| Formula | Symmetry | System | Method | Remark | Result | observed |
|---|---|---|---|---|---|---|
| Pd | Fm-3m | (111) surface, 9.1 Å film | PW91 | - | mean density of states in a window of roughly ±0.2 eV centred on E_F 2.317 states/eV per atom | - |
| B27 iron monoboride | - | (001) facet, t_film = 4.0 Å | PBEsol | doubtful: it includes the strain energy of another functional's geometry | surface energy γ 3.57 J/m² | - |
| rock-salt hafnium mononitride | Fm-3m, No. 225 | (001) facet, t_film = 13.6 Å | r2SCAN+SOC | doubtful: it includes the strain energy of another functional's geometry | surface energy γ 1.63 J/m² | - |
| tetragonal Pt-Tl compound PtTl2 | I4/mcm, No. 140 | neutral native Tl interstitial, 24-atom supercell | PBE | - | mean density of states in a window of roughly ±0.4 eV centred on E_F 0.449 states/eV per atom | - |
| orthorhombic GeSi3O8 | Pmmm, No. 47 | neutral native O interstitial, 36-atom host supercell, chemical potentials taken from the elemental phases | PW91 | doubtful: it includes the strain energy of another functional's geometry | ΔE_f 4.69 eV | - |
| rhombohedral lithium tin trichloride | R3c, No. 161 | substitutional Hg impurity at the Li site, 1 out of 6 | PBE | - | mean distance between the dopant and its 6 nearest neighbours 3.137 Å; relative variation of the volume per atom 9.717 % | - |
| cristobalite-like germanium diselenide | I-42d, No. 122 | (110) facet, t_film = 10.2 Å | r2SCAN | - | IP 6.33 eV | - |
| tetragonal V5S4 (vanadium sulfide) | I4/m, No. 87 | (110) facet, t_film = 6.3 Å | r2SCAN | - | work function Φ 3.57 eV | - |
| Pb2SSe | P4mm | (110) surface, 18.4 Å film | PBE | - | average nearest-neighbour interatomic distance 2.837 Å; separation of the film's two opposite outermost atomic planes 15.36 Å; shortest interatomic distance d_min 2.742 Å | - |
| iron tetraboride | - | (010)-oriented film, about 8 Å thick, with carbon in place of the outermost boron | PBEsol | doubtful | work function Φ 5.74 eV | - |
| cubic W-Au compound WAu7 | Im-3m, No. 229 | - | r2SCAN | doubtful: the cell and its end members may not have kept one structure | enthalpy of mixing ΔH_mix with respect to pure Im-3m tungsten and Im-3m gold 419.8 meV atom⁻¹ | - |
| rutile germanium oxide | - | (110) facet, t_film = 15.6 Å | HSE06 | - | calculated VBM–CBM gap 3.35 eV | bulk GeO2 (rutile, P42/mnm): band gap 4.68 eV (10 K, optical absorption) |
| rhombohedral zinc silicon nitride | R3m, No. 160 | - | PET-OMAD-S (machine-learned potential) | - | frequency of the lowest Γ-point optical mode (negative values denote imaginary frequencies) 177.6 cm⁻¹ | - |
| trigonal CdCuS2 (cadmium copper sulfide) | P3m1, No. 156 | (11-20) facet, t_film = 7.6 Å | PBE | - | work function Φ 5.68 eV | - |
| monoclinic PtPd3Ge4 (platinum palladium germanide) | Pm, No. 6 | neutral H interstitial, 32-atom supercell | PBE | - | mean density of states in a window of roughly ±0.4 eV centred on E_F 0.305 states/eV per atom | - |
| ilmenite-type lithium tantalate | - | (11-20) facet, t_film = 5.3 Å | PBE | - | average nearest-neighbour interatomic distance 1.913 Å; separation of the film's two opposite outermost atomic planes 4.478 Å; shortest interatomic distance d_min 1.828 Å | - |
| tetragonal silicon | I41/amd, No. 141 | neutral O interstitial, +1% biaxial (001) strain, 32-atom supercell, elemental reference states | PBE | - | ΔE_f -2.51 eV | - |
| monoclinic In4GaP5 (indium gallium phosphide) | Cm, No. 8 | neutral Ga-on-In antisite defect (site 3 of 4), 30-atom supercell | PBE | - | average outward displacement of the defect's nearest neighbors -0.138 Å; maximum host-atom displacement 0.142 Å | - |
| orthorhombic Ga2Al3As5 (gallium aluminum arsenide) | Imm2, No. 44 | (100) facet, t_film = 6.1 Å | PBE | - | EA 4.88 eV | - |
| rhombohedral PbCdS2 (lead cadmium sulfide) | R-3m, No. 166 | - | HSE06@PBE | - | calculated E_g^dir 1.652 eV | - |
| rhombohedral ScSbSe2Te | R3m, No. 160 | substitutional Br impurity at the Se site (6-fold site), 1 out of 14 | PBE+D3(BJ) | - | substitutional energy 0.43 eV | - |
| monoclinic In4P2AsSb | Pm, No. 6 | neutral Sb-on-As antisite defect, 32-atom host supercell, chemical potentials taken from the elemental phases | TPSS | doubtful: it includes the strain energy of another functional's geometry | ΔE_f 0.58 eV | - |
| CsCl-type potassium chloride | - | (110) facet, t_film = 8.1 Å | PBE+D4 | - | IP 5.40 eV | KCl (Fm-3m): ionisation energy 8.72 eV (photoelectric threshold) |
| LiBr | P63/mmc | - | PBE | - | calculated largest gap near E_F 4.875 eV; calculated electronic gap between occupied and empty levels 4.875 eV | LiBr (NaCl structure, Fm-3m): band gap 7.6 eV |